First-principles data

trigonal K2AgCoCl6 (P-3m1) was studied in WC, where its hole mass (harmonic mean over directions) equals 2.669 m_e.

Within r2SCANh, trigonal Mg2BeCd3Te6 (P3m1) (-1.5% biaxial strain in the (0001) plane) is found to have a calculated band gap of 2.10 eV.

Within PET-OMat-S+D3(BJ) (machine-learned potential), γ-gallium(II) selenide (R3m) (+2.4% uniaxial strain along [1-100]) is found to have a volume of 24.8 Å³/atom. In experiments on unstrained GaSe (P63/mmc), the volume is 24.24 Å³/atom (diffraction).

Within DFT (PBEsol), tetragonal NbSn4 (I-42m) is found to have a volume of 24.5 Å³/atom.

Within DFT (PBEsol), tetragonal SnSe (tin(II) selenide) (I4/m) (-0.8% biaxial strain in the (001) plane) is found to have a calculated band gap of 0.50 eV. In the lab, unstrained SnSe (phase not stated) shows a band gap of 0.9 eV (indirect, bulk).

Within DFT (PBEsol), tetragonal K2Mg2SbBi (P4mm) is found to have an elastic Debye temperature of 199.2 K.

Within DFT (PBEsol), Mg2Hg3Te5 (I-4m2) is found to have a volume of 34.1 Å³/atom.

cubic KNaMnH6 (F-43m) was studied in TASK, where its magnetic moment equals 0.33 μB/atom.

Within DFT-LDA, cubic LiTiRhSn (F-43m) (remark: without LO-TO splitting) is found to have a highest zone-center phonon of 421 cm-1.

Within r2SCAN meta-GGA, hexagonal InGaS3 (P61) is found to have a volume of 23.9 Å³/atom.

Within DFT (PBEsol), Sr2CrTaO6 (P4/mbm) (remark: not the ground state) is found to have a reflectance at 589 nm of 20.68 %, a refractive index at 589 nm of 2.665, an extinction coefficient at 589 nm of 0.088, a refractive index at 193 nm of 1.755 and an extinction coefficient at 193 nm of 1.254.

tetragonal LaOs2Zn2C (P4/mmm) was studied in DFT (PBEsol), where its volume equals 15.7 Å³/atom.

Within SCAN, tetragonal Al2SiSe (I-42d) (at 4 GPa) is found to have a calculated smallest direct gap of 1.541 eV.

Within SCAN+rVV10, tetragonal Ti2VSi2 (P4/mbm) is found to have a formation energy of -0.74 eV/atom.

Ba4BiO6 (R-3c) (-1.2% biaxial strain in the (10-10) plane) was studied in optPBE-vdW, where its density of states within about 0.4 eV of the Fermi level equals 0.236 states/eV per atom.

tetragonal Cu2NiSn (P4/mmm) (-3% uniaxial strain along [110]) was studied in DFT (PBEsol), where its lowest optical phonon at the zone centre (negative if imaginary) equals 119.7 cm⁻¹.

monoclinic IrInS4 (P2/m) was studied in r2SCAN meta-GGA, where its formation energy equals -0.52 eV/atom.

trigonal Ba2I3Br (P-3m1) was studied in DFT-LDA (remark: doubtful), where its electron effective mass equals 0.43 m_e.

orthorhombic Co6HfTiNbSi6 (Fmm2) was studied in PET-OMat-S (machine-learned potential), where its bulk modulus equals 187 GPa.

Within r2SCAN meta-GGA, rhombohedral HgMgSeTe (R3m) (remark: without LO-TO splitting) is found to have a highest zone-center phonon of 288 cm-1.

hexagonal Cd3PtGa3Ge2 (P-62m) was studied in r2SCAN+rVV10, where its volume equals 18.8 Å³/atom.

Within MS2, trigonal TiMoTaC3 (P3m1) (at 16 GPa) is found to have a density of states within about 0.2 eV of the Fermi level of 0.371 states/eV per atom.

Within DFT (PBEsol), trigonal KMnBiCl6 (P312) (spins alternating (10-11) planes) is found to have a largest spin moment on one atom of 4.406 μB and an energy relative to the ferromagnetic start of -1.58 meV per Mn atom.

Within r2SCAN meta-GGA, trigonal Ga2PSb (P3m1) is found to have a shear modulus (Hill average) of 41.52 GPa, a Young's modulus (Hill average) of 102.7 GPa, an elastic constant C11 of 124.3 GPa, an elastic constant C12 of 39.12 GPa, an elastic constant C13 of 26.74 GPa and an elastic constant C33 of 153.2 GPa.